{"compound": "KSr3N8", "space_group": "P4/mmm", "method": "r²SCAN+rVV10", "atomic volume [Å³ per atom]": 15.6}
{"compound": "BaMn15S16", "space_group": "Cm", "method": "r²SCAN", "atomic volume [Å³ per atom]": 22.2}
{"compound": "NaSr4GaAs2Te3", "space_group": "C2/c", "method": "r²SCAN+rVV10", "atomic volume [Å³ per atom]": 31.4}
{"compound": "Ba3GeNb32O56", "space_group": "P1", "method": "r²SCAN", "atomic volume [Å³ per atom]": 12.5}
{"compound": "Pd8Au7In3", "space_group": "Amm2", "method": "r²SCAN+rVV10", "atomic volume [Å³ per atom]": 16.4}
{"compound": "CuSc15O24", "space_group": "R-3", "method": "r²SCAN", "atomic volume [Å³ per atom]": 11.8}
{"compound": "NaBO2", "space_group": "R-3c", "measured": "volume 11.08 Å³/atom (diffraction)", "method": "r²SCAN", "atomic volume [Å³ per atom]": 10.7}
{"compound": "Ba2Sr2Hf3Nb4O15", "space_group": "P4/mmm", "method": "r²SCAN", "atomic volume [Å³ per atom]": 13.7}
{"compound": "CuV2O6", "space_group": "P-1", "method": "r²SCAN+U", "atomic volume [Å³ per atom]": 12.3}
{"compound": "ZnO", "space_group": "Immm", "measured": "ZnO (P63mc): volume 11.90 Å³/atom (298 K, diffraction)", "method": "r²SCAN", "atomic volume [Å³ per atom]": 11.2}
{"compound": "BaHf2S4", "space_group": "P21/m", "method": "r²SCAN", "atomic volume [Å³ per atom]": 24.7}
{"compound": "RuVO2F6", "space_group": "C2", "method": "r²SCAN+rVV10", "atomic volume [Å³ per atom]": 11.5}